DFT results

| formula | symmetry | system | functional | remark | result | experimental value |
|---|---|---|---|---|---|---|
| Al2NP | P-4m2 | - | DFT-LDA | without LO-TO splitting | highest-frequency Γ mode without LO–TO splitting 547 1/cm | - |
| Zn3HgSe2Te2 | Cm | - | PET-OMAD-S (machine-learned potential) | - | lowest optical-branch frequency at the BZ center (negative for an imaginary mode) 24.05 1/cm | - |
| GaB2P2Sb | P3m1 | 20 GPa | r2SCAN meta-GGA | - | cell volume per atom 14.5 Å³/atom | - |
| Pb4SiGe5 | Cm | - | AM05 | - | electronic DOS in a window of about ±0.2 eV centered on the Fermi energy 0.130 states/eV per atom | - |
| TiSr2GeO6 | Fm-3m | - | DFT (PBEsol) | - | Debye temperature from elastic constants 673.2 K | - |
| BiZr2Sb | R3m | uniaxial strain ε = -0.75% along [0001] | PET-MAD-S 1.6 (machine-learned potential) | without LO-TO splitting | highest-frequency Γ mode without LO–TO splitting 207 1/cm | - |
| Ba2IrAgC | P4/mmm | - | MACE-MPA-0 (machine-learned potential) | - | VRH shear modulus G 22.83 GPa; VRH-averaged elastic modulus E 59.59 GPa; elastic constant C11 82.78 GPa; elastic constant C12 19.58 GPa; elastic constant C13 16.21 GPa; elastic constant C33 231.6 GPa | - |
| Mg2Sc2Ni | I4/mmm | -1% biaxial strain in the (001) plane | HSE06 hybrid DFT | - | calculated band-gap energy 0.00 eV | - |
| gamma-Si3N4 | Fd-3m | +1.5% uniaxial strain along [111] | PET-OMat-S (machine-learned potential) | - | cell volume per atom 8.5 Å³/atom | unstrained Si3N4 (P63/m): volume = 10.42 Å³/atom (diffraction) |
| W2BaO6 | C2/m | - | OFR2 | - | enthalpy of formation -2.43 eV per atom | - |
| Hf2N2Se | P63/mmc | - | HISS | - | calculated minimum direct band gap 3.293 eV | - |
| PdTi | P4/nmm | - | r2SCAN+SOC | - | enthalpy of formation -0.54 eV per atom | - |
| NbLu2PO8 | P-42m | - | r2SCAN meta-GGA | doubtful | harmonic average of the effective mass of holes over crystal directions 2.470 m₀ | - |
| Zn5Ni4Ag | P4/mmm | - | DFT (PBEsol) | - | elastic constant C33 177.9 GPa; elastic constant C44 92.48 GPa; Poisson's ratio νH in the Hill approximation 0.328; longitudinal wave velocity of the polycrystalline aggregate 5.081 km/s; polycrystalline shear wave velocity 2.571 km/s; Debye temperature from elastic constants 372.6 K | - |
| AlIr2ZrY | I-4m2 | - | HSEsol | - | calculated band-gap energy 0.00 eV | - |
| Ca4ClF7 | Pm | - | HSE06 hybrid DFT | - | calculated band-gap energy 7.51 eV | - |